Computed values

compound & symmetry & system & functional & result & experiment \\
\hline
MnBe12 & I4/mmm, #139 & - & r²SCAN+rVV10 & atomic volume 8.2 Å^3/atom & - \\
Zr2TiAl3Si4 & Cmmm, #65 & - & DFT (PBE) & atomic volume 16.3 Å^3/atom & - \\
LiFe2F6 & P42nm & - & r²SCAN+U & maximal altermagnetic spin-splitting energy 0.02 eV; avg. altermagnetic splitting ΔE_avg 0.007 eV; energy gain of the most stable altermagnetic configuration over the lowest non-altermagnetic one 2.6 meV per magnetic atom & - \\
U4PdGa12 & Im-3m & - & r2SCAN meta-GGA & density ρ 9.84 g/cm3; ΔE vs. competing phases -47 meV per atom; cohesive energy 4.01 eV/atom; density of states at the Fermi level 0.34 per eV per atom & - \\
Ba2BeP2 & Ibam, #72 & - & r²SCAN+rVV10 & atomic volume 26.4 Å^3/atom & - \\
Mn2SnSeS3 & Amm2, #38 & - & HSE06 hybrid DFT & formation energy -0.84 eV/atom & - \\
LaCo2As2 & I4/mmm, #139 & - & r2SCAN meta-GGA & compression modulus 100 GPa & - \\
Th6Au3Sn & P6_3mc, #186 & - & r2SCAN meta-GGA & density ρ 12.23 g/cm3; cohesive energy 5.29 eV/atom & - \\
iron(III) borate & Pnma, #62 & compare: structure & DFT-LDA & V0 (LDA) 8.67 Å^3/atom; formation energy in the local density approximation -1.967 eV/atom; largest magnetic moment on any atom from DFT-LDA 3.31 Bohr magnetons & FeBO3 (R-3c): volume 8.95 Å³/atom (diffraction) \\
Rb2LiScP2 & Ibam & - & HSEsol & net magnetic moment μ 0.00 μB/atom & - \\
Zr6RhPd2 & I4/mcm, #140 & - & r2SCAN meta-GGA & G 12 GPa; modulus of elasticity in tension 35 GPa & - \\
Hg2GeSe4 & I-42m, #121 & - & DFT (PBE) & atomic volume 32.4 Å^3/atom & Hg2GeSe4 (I-4): volume 25.87 Å³/atom (150 K, diffraction) \\
NaBa2OsO6 & Fm-3m, #225 & - & r2SCAN meta-GGA & atomic volume 14.2 Å^3/atom & volume 14.23 Å³/atom (diffraction) \\
Li3Bi-type trisodium nitride & - & - & r2SCAN meta-GGA & atomic volume 14.2 Å^3/atom & Na3N (Pm-3m): volume 26.37 Å³/atom (293 K, diffraction) \\
Sr2FeO3 & Immm, #71 & - & r²SCAN+U+rVV10 & atomic volume 14.8 Å^3/atom & - \\
AgBaNdTe3 & Cmcm, #63 & - & DFT (PBE) & formation energy -1.29 eV/atom & - \\
barium tetrahydroaluminate & R-3m, #166 & - & G0W0 with the Bethe-Salpeter equation (from r²SCAN) & lowest G₀W₀-BSE excitation energy at Q = 0 5.99 eV; calculated exciton binding energy included in the optical gap 0.66 eV & - \\
RbPbSb & P6_3mc, #186 & - & r²SCAN+rVV10 & net magnetic moment μ 0.00 μB/atom & - \\
CaIBr & C2/m & - & r²SCAN+rVV10 & net magnetic moment μ 0.00 μB/atom & - \\
LiBeN & P2_1/c, #14 & - & HSE06 hybrid DFT & net magnetic moment μ 0.00 μB/atom & - \\
sulfur(II) bromide & Cc, #9 & - & rev-vdW-DF2 & atomic volume 29.4 Å^3/atom & - \\
NaLiGeF6 & R3, #146 & - & r²SCANh & formation energy -2.96 eV/atom & - \\
NbRe & Pm-3m, #221 & - & r2SCAN meta-GGA & calculated energy gap 0.00 eV & NbRe (phase not stated): band gap 0 eV (a metal, no gap) \\
sodium vanadium trioxide & Cmcm, #63 & - & r2SCAN meta-GGA & density ρ 2.77 g/cm3; cohesive energy 5.34 eV/atom & NaVO3 (β, metamunirite, Pnma): density 2.92 g/cm³ (calculated from unit cell, X-ray) \\
Li2NiSnO4 & P2/m, #10 & - & r²SCAN+U & atomic volume 9.8 Å^3/atom & - \\
CaNi(SeO3)2 & P2_1/m, #11 & - & r²SCAN+U & net magnetic moment μ 0.00 μB/atom & - \\
Mn9Co8B2 & Cmmm, #65 & - & DFT (PBE) & maximum local magnetic moment 2.84 Bohr magnetons; magnetization 1.90 T; absolute DOS spin polarization at EF 60 %; energy of the lowest non-ferromagnetic order relative to the ferromagnetic state 5 meV per magnetic atom & - \\
Li2MgF4 & P4_122, #91 & - & r²SCAN+rVV10 & atomic volume 9.8 Å^3/atom & - \\
beta-manganese(II) tetraborate & - & - & r2SCAN meta-GGA & density ρ 3.73 g/cm3; cohesive energy 6.47 eV/atom & - \\
Hf9Nb3Re2 & P6_3/mmc, #194 & - & r2SCAN meta-GGA & density ρ 13.00 g/cm3; ΔE vs. competing phases 58 meV per atom; cohesive energy 6.63 eV/atom; density of states at the Fermi level 0.97 per eV per atom & - \\
beryllium difluoride & P6_222, #180 & - & r2SCAN meta-GGA & calculated energy gap 8.96 eV & - \\
BaPa2O6 & P-3m1, #164 & - & DD-r²SCANH with spin-orbit coupling & calculated energy gap 5.33 eV & - \\